First-principles data

With GGA-PBEsol, we obtain for hexagonal HfNiAl (space group P-62m) (uniaxial strain ε = -3.6% along [1-100]) a N(E) within ~0.2 eV of E_F of 0.517 states/eV per atom and a σ (uniaxial, tension positive) of -3.166 GPa.

Calculations on Pt3Ni2 (space group P-1) (no spin) with r²SCAN yield a N(E) within ~0.2 eV of E_F of 2.050 states/eV per atom and a total energy relative to the FM-initialised calculation of 178.9 meV per Ni atom.

Calculations on TaTi2Se6 (space group C2/m) (on the lattice of TaSn2Se6) with r²SCAN yield a N(E) within ~0.2 eV of E_F of 0.541 states/eV per atom, a DOS spin polarization near E_F of 75.85 % and a largest atomic spin magnetic moment of 0.357 Bohr magnetons.

Calculations on L10 NiPt (space group P4/mmm) (+2.4% biaxial strain in the (100) plane) with GGA-PBEsol yield a N(E) within ~0.2 eV of E_F of 1.551 states/eV per atom, a mean magnitude of the group velocity on the Fermi surface of 3.093 10⁵ m/s, a DOS spin polarization near E_F of -50.22 %, a largest atomic spin magnetic moment of 0.707 Bohr magnetons, an E(ε) − E(0) of 18.73 meV per atom and a mean in-plane normal stress in the tension-positive convention of 9.508 GPa. Measurements on unstrained Ni0.5Pt0.5 (alloy, Fm-3m) find an ordered moment of 0.28 μB (for Ni, magnetic diffuse neutron scattering).

With vdW-DF3-opt2, we obtain for orthorhombic Ca2Pt2Zn (space group Immm) a N(E) within ~0.2 eV of E_F of 0.401 states/eV per atom.

Calculations on hexagonal Ti2Sn (space group P6_3/mmc) (+2.4% [1-100]/[0001] shear strain) with r2SCAN+SOC (remark: doubtful: the average over energy may be far from the value at the Fermi level itself, and can even change the other way) yield a N(E) within ~0.2 eV of E_F of 0.479 states/eV per atom.

Calculations on orthorhombic FeInSi2 (space group Cmcm) with GGA-PBEsol yield a N(E) within ~0.2 eV of E_F of 0.426 states/eV per atom.

Calculations on Ti4SnSiN2 (space group P-6m2) with WC yield a N(E) within ~0.2 eV of E_F of 0.581 states/eV per atom.

Calculations on tetragonal YPd5Se (space group P4/mmm) (uniaxial strain ε = +3% along [001]) with LDA yield a N(E) within ~0.2 eV of E_F of 0.466 states/eV per atom.

With HSE06, we obtain for MoSn2S2Se4 (space group P3m1) a N(E) within ~0.2 eV of E_F of 0.084 states/eV per atom.

With WC, we obtain for orthorhombic Mn2C (space group Pnnm) (uniaxial strain ε = +1.6% along [010]) a N(E) within ~0.2 eV of E_F of 1.240 states/eV per atom, a DOS spin polarization near E_F of 41.15 %, a largest atomic spin magnetic moment of 1.500 Bohr magnetons, an E_MCA (positive: easy axis, negative: easy plane) of -0.101 meV per atom, a K_u of -1.716 MJ/m³ and an orbital contribution to the magnetic moment of the most magnetic element of 0.014 Bohr magnetons.

With GGA-PBEsol, we obtain for orthorhombic Ti2Al7 (space group Fmmm) a N(E) within ~0.2 eV of E_F of 0.519 states/eV per atom, a G_VRH of 56.67 GPa, a VRH Young's modulus of 143.9 GPa, an isotropic Poisson ratio (VRH) of 0.270, a longitudinal acoustic velocity (polycrystalline average) of 7.363 km s⁻¹ and an aggregate shear-wave velocity V_S of 4.136 km s⁻¹.

With GGA-PBEsol, we obtain for SrNiCuZn (space group R3m) a N(E) within ~0.2 eV of E_F of 0.481 states/eV per atom and a mean magnitude of the group velocity on the Fermi surface of 5.024 10⁵ m/s.

With r²SCAN, we obtain for tetragonal Pd7Al (space group I4/mmm) a N(E) within ~0.2 eV of E_F of 1.024 states/eV per atom.

Calculations on Al2MoC2 (space group P-6m2) with WC yield a N(E) within ~0.2 eV of E_F of 0.413 states/eV per atom.

Calculations on Zr2Ti2B3 (space group C2/m) with r²SCAN yield a N(E) within ~0.2 eV of E_F of 0.819 states/eV per atom.

Calculations on cubic Nb7Ni (space group Im-3m) with r²SCAN yield a N(E) within ~0.2 eV of E_F of 0.930 states/eV per atom, a G_VRH of 54.19 GPa, a VRH Young's modulus of 147.6 GPa, a second-order elastic constant C11 of 285.7 GPa, a second-order elastic constant C12 of 124.4 GPa and a second-order elastic constant C44 of 41.31 GPa.

With r2SCAN+rVV10, we obtain for ZrSnSSe3 (space group Cm) a N(E) within ~0.2 eV of E_F of 0.151 states/eV per atom.

Calculations on trigonal In2B2N3As (space group P3m1) with vdW-DF-cx (remark: doubtful) yield a N(E) within ~0.2 eV of E_F of 0.432 states/eV per atom.

Calculations on hexagonal Pt5Cu (space group P-62m) with HLE17 yield a N(E) within ~0.2 eV of E_F of 1.605 states/eV per atom.

Calculations on TaRhNi4 (space group F-43m) (+2% biaxial strain in the (111) plane) with r²SCAN yield a N(E) within ~0.2 eV of E_F of 1.053 states/eV per atom, an E(ε) − E(0) of 12.78 meV per atom and a mean in-plane normal stress in the tension-positive convention of 8.185 GPa.

With WC, we obtain for tetragonal Y3CoZn2 (space group P4/mmm) (at p = 1 GPa) (remark: doubtful: the average over energy may be far from the value at the Fermi level itself, and can even change the other way) a N(E) within ~0.2 eV of E_F of 0.763 states/eV per atom.

Calculations on monoclinic Fe2CoPd3 (space group P2/m) with WC yield a N(E) within ~0.2 eV of E_F of 0.954 states/eV per atom, a DOS spin polarization near E_F of -69.77 % and a largest atomic spin magnetic moment of 3.028 Bohr magnetons.

Calculations on Lu4SnTe4 (space group C2/m) with r²SCAN yield a N(E) within ~0.2 eV of E_F of 0.066 states/eV per atom.